We ran r²SCANh on YAu2 (I4/mmm) and found that its heat of formation is -0.92 eV per atom. Measurements on it find a formation enthalpy of -253.8 kJ/mol (high-temperature direct synthesis calorimetry).
When C15 CaAl2 (Fd-3m) is calculated with BLYP, the stiffness matrix element C33 is 93.1 GPa, the stiffness matrix element C44 is 31.6 GPa and the stiffness matrix element C66 is 31.6 GPa.
When zinc blende CdTe (F-43m, cubic) is calculated with RPBE, the mean atomic volume is 37.9 A^3/atom. As measured, CdTe (F-43m) has a volume of 34.01 Å³/atom (diffraction).
We ran PBE+D3 on chiolite (Na5Al3F14) and found that its heat of formation is -3.27 eV per atom. Experiment gives it a formation enthalpy of -3.5716 eV/atom (chiolite, single crystal, 298.15 K, solid-electrolyte emf).
We ran PBE+D3 on Cs2Hg3I8 (Cm) and found that its computed E_gap is 1.63 eV.
We ran optB86b-vdW on Pr2Te4O11 (C2/c, monoclinic) and found that its unit-cell parameter a is 12.729 Å, its cell length b is 5.246 Å, its c-axis lattice parameter is 16.358 Å and its ∠(a, c) is 106.36 deg.
When tetragonal BiOCl (P4/nmm, tetragonal) is calculated with RPBE (remark: it relaxed far from the starting structure), the unit-cell parameter a is 3.936 Å and the c-axis lattice parameter is 9.530 Å. Measurements on BiOCl (P4/nmm) find a = 3.883, c = 7.347 Å (tetragonal).
When Cr23C6 (Fm-3m, cubic) is calculated with LAK, the spin moment per Cr atom is 3.05 Bohr magnetons.